Calculated properties

PdPtNi<sub>8</sub> (P4/m) | DFT-r2SCAN | magnetic moment per atom 0.7 Bohr magnetons per atom
GeBi<sub>2</sub>Te<sub>4</sub> (R-3m), under uniaxial strain of +1.5% in the [1-100] direction, other dimensions fixed | DFT-HSE06 | theoretical minimum vertical band gap 1.034 eV [experiment: unstrained GeBi2Te4 (R-3m): band gap = 0.2 eV (0 K)]
La4Ru4Si3Ge (I4mm) | PET-MAD-S 1.6 (machine-learned potential) | lowest optical phonon frequency at Γ (imaginary shown as negative) 74.49 cm^-1
3R-gallium selenide, under uniaxial strain of +2% in the [1-100] direction, other dimensions fixed | DFT (LDA) | theoretical minimum vertical band gap 0.566 eV [experiment: unstrained GaSe (R3m): band gap = 2.0 eV]
LaInSiSn (Pmmm) | r²SCAN+SOC | theoretical band-gap energy 0.0 eV
TiSi<sub>2</sub>C<sub>3</sub> (P3m1), at 15 GPa | DFT-HSE06 | theoretical band-gap energy 1.7 eV
ScAsSe<sub>3</sub> (P2<sub>1</sub>/m) | DFT-r2SCAN | lowest optical phonon frequency at Γ (imaginary shown as negative) 30.47 cm^-1
K<sub>2</sub>CdSnS<sub>4</sub> (C2), uniaxially strained by +0.8% along [010] | DFT-r2SCAN | unit-cell edge length a 9.570 Å | length of lattice vector b 8.979 Å | c lattice constant 7.168 Å | ρ 3.160 g/cm^3 | average nearest-neighbor distance ⟨d<sub>NN</sub>⟩ 2.612 Å | min. K–1NN distance 3.042 Å [experiment: unstrained K2CdSnS4 (monoclinic): density = 3.209 g/cm³ (calculated from lattice parameters, X-ray)]